First-principles data

Cu₁₁La₁₂MnO₃₆ [P-1, No. 2] | DFT-HSE06 | calculated band gap: 0.0 eV
HgO₃Ti [P-1, No. 2] | DFT-r2SCAN | magnetic moment: 0.0 μB/atom
AlCGe₁₆Mg₁₅Sb₃₁ [P1, No. 1] | HSEsol | magnetic moment: 0.0 μB/atom
Al2Si34C35O [Fmm2] | the study of doping limits (r2SCAN, against HSE06's band edges) | p-type doping limit above the valence-band top: 0.70 eV | n-type doping limit below the conduction-band bottom: 0.85 eV | lower doping limit: 0.70 eV
Rh₂TeZn [I4/mmm, No. 139] | DFT-r2SCAN | density: 10.60 g/cm³ | energy above competing phases: 277 meV/atom | cohesive energy: 3.80 eV/atom | states at Fermi level: 0.55 per eV per atom
Ir₂O₆Sr [P-31m, No. 162] | DFT-HSE06 (remark: the magnetic order is undecided) | largest atomic moment: 0.80 μB | magnetisation: 0.00 T
AlSc₂Se₄Si [P-3m1, No. 164] | DFT-HSE06 | calculated least direct gap: 1.56 eV | calculated band gap with spin-orbit coupling: 0.91 eV | density: 3.71 g/cm³ | energy above competing phases: 44 meV/atom
Bi₂MgO₆ [P-31m, No. 162] | a fit to the RPA's screening (on r2SCAN's bands) | inverse range of the screening: 1.36 Å⁻¹
Li2CuGaAl2Ge6N12 [Pc] | DFT-HSE06 | calculated band gap with spin-orbit coupling: 2.68 eV
C54 TiGe2 [Fddd], (100) surface | DFT (LDA) | work function: 4.8 eV
CuGeO₃ [C2/m, No. 12] | r2SCAN+U+rVV10 | formation energy: -1.4 eV/atom
CuHg₂Pd₂ [I4/mmm, No. 139] | DFT-r2SCAN | density: 13.26 g/cm³ | energy above competing phases: 72 meV/atom | cohesive energy: 2.71 eV/atom | states at Fermi level: 0.32 per eV per atom
Ba₃Cu₂Ge₂Li₄S₁₂Si [C2, No. 5] | DFT-r2SCAN | bulk modulus: 48 GPa
TiP-type AsZr | DFT-r2SCAN | volume: 20 Å³/atom [lab value: volume = 20.16 Å³/atom (diffraction)]
Al₆Mg₄S₁₃ [I-43m, No. 217] | DFT-r2SCAN | magnetic moment: 0.0 μB/atom
Ag₂KPS₄ [I-42m, No. 121] | DFT-HSE06 | formation energy: -0.6 eV/atom